{"compound": "MoTa3N4", "space_group": "P-6m2", "method": "SOGGA11", "average volume per atom [Å^3/atom]": 11}
{"compound": "CdZnCsBO3Cl2", "space_group": "R3", "method": "r2SCAN meta-GGA", "average volume per atom [Å^3/atom]": 25}
{"compound": "Au2ZnSiTe4", "space_group": "I-42m", "method": "HSE06 hybrid DFT", "average volume per atom [Å^3/atom]": 29}
{"compound": "beta-TaNO", "space_group": "P2_1/c", "system": "+1.6% biaxial strain in the (010) plane", "experiment": "unstrained TaNO (P21/c): volume 10.76 Å³/atom (diffraction)", "method": "PET-OMAD-S+D3(BJ) (machine-learned potential)", "average volume per atom [Å^3/atom]": 11}
{"compound": "AuSc5", "space_group": "C2/m", "method": "HSE06 hybrid DFT", "average volume per atom [Å^3/atom]": 23}
{"compound": "AlZnBO4", "space_group": "I-4", "system": "at 8 GPa", "method": "HSE06 hybrid DFT", "average volume per atom [Å^3/atom]": 10}
{"compound": "CaC2-II", "space_group": "C2/c", "experiment": "CaC2 (P-1): volume 16.32 Å³/atom (diffraction)", "method": "optB88-vdW", "average volume per atom [Å^3/atom]": 16}
{"compound": "AgNi2Co", "space_group": "R-3m", "method": "r2SCAN meta-GGA", "average volume per atom [Å^3/atom]": 12}
{"compound": "Co6ZnGaPb4", "space_group": "P6/mmm", "method": "GAM", "remark": "doubtful", "average volume per atom [Å^3/atom]": 19}
{"compound": "Sc6As2PSe3", "space_group": "C2/m", "system": "+1.2% uniaxial strain along [100]", "method": "r2SCAN meta-GGA", "average volume per atom [Å^3/atom]": 20}
{"compound": "AlGaBa2", "space_group": "R3m", "method": "vdW-DF3-opt2", "average volume per atom [Å^3/atom]": 38}
{"compound": "Sc4TiO8", "space_group": "C2/m", "method": "r2SCAN-L", "average volume per atom [Å^3/atom]": 12}
{"compound": "Ca3SiS", "space_group": "Imma", "method": "r2SCAN meta-GGA", "average volume per atom [Å^3/atom]": 28}
{"compound": "W3Pd", "space_group": "Pm-3n", "method": "PET-OMat-S (machine-learned potential)", "average volume per atom [Å^3/atom]": 16}
{"compound": "VCsOBrCl3", "space_group": "P1", "method": "r2SCAN-L", "average volume per atom [Å^3/atom]": 28}
{"compound": "Ca3GeS4", "space_group": "Pmm2", "method": "rev-vdW-DF2", "average volume per atom [Å^3/atom]": 22}
{"compound": "Pd2LaB2C", "space_group": "I4/mmm", "method": "DFT (PBEsol)", "average volume per atom [Å^3/atom]": 13}
{"compound": "Al3AsSb2", "space_group": "I-4m2", "method": "PET-OMat-S+D3(BJ) (machine-learned potential)", "average volume per atom [Å^3/atom]": 27}
{"compound": "double perovskite Sr2AlTaO6", "space_group": "Fm-3m", "method": "DFT-LDA", "average volume per atom [Å^3/atom]": 11}
{"compound": "Al3YSc2N6", "space_group": "P3m1", "method": "r2SCAN+rVV10", "average volume per atom [Å^3/atom]": 10}
{"compound": "delafossite copper indium oxide", "system": "+0.75% uniaxial strain along [11-20]", "experiment": "unstrained CuInO2 (R-3m): volume 13.60 Å³/atom (diffraction)", "method": "HSE06 hybrid DFT", "average volume per atom [Å^3/atom]": 14}
{"compound": "Zr4SiC2P", "space_group": "P-6m2", "method": "DFT (PBEsol)", "average volume per atom [Å^3/atom]": 16}
{"compound": "calcium metaniobate (CaNb2O6)", "space_group": "C2/m", "system": "-0.5% biaxial strain in the (001) plane", "experiment": "unstrained CaNb2O6 (Pbcn): volume 12.41 Å³/atom (diffraction)", "method": "r2SCAN meta-GGA", "average volume per atom [Å^3/atom]": 14}
{"compound": "Pt2PdSn", "space_group": "P4/mmm", "method": "optB88-vdW", "average volume per atom [Å^3/atom]": 17}
{"compound": "Nb2ZrYGe2", "space_group": "P4mm", "method": "optB86b-vdW", "average volume per atom [Å^3/atom]": 20}
{"compound": "InAl3N2As2", "space_group": "Cm", "method": "r2SCAN meta-GGA", "average volume per atom [Å^3/atom]": 17}
{"compound": "rock-salt SrO", "space_group": "Fm-3m", "system": "+1.5% uniaxial strain along [001]", "experiment": "unstrained SrO (Fm-3m): volume 17.01 Å³/atom (diffraction)", "method": "DFT (PBEsol)", "average volume per atom [Å^3/atom]": 17}
{"compound": "TaNb2N", "space_group": "C2/m", "method": "MACE-MPA-0 (machine-learned potential)", "average volume per atom [Å^3/atom]": 15}
{"compound": "AgKH3", "space_group": "I4/mmm", "method": "HSE06 hybrid DFT", "average volume per atom [Å^3/atom]": 15}
{"compound": "Si2GeSn", "space_group": "Fmm2", "system": "at 3 GPa", "method": "DFT-LDA", "average volume per atom [Å^3/atom]": 24}
{"compound": "Au2TlRbI4", "space_group": "I222", "method": "HSE06 hybrid DFT", "average volume per atom [Å^3/atom]": 44}
{"compound": "HfTiCAs", "space_group": "P6_3mc", "method": "HSE06 hybrid DFT", "average volume per atom [Å^3/atom]": 14}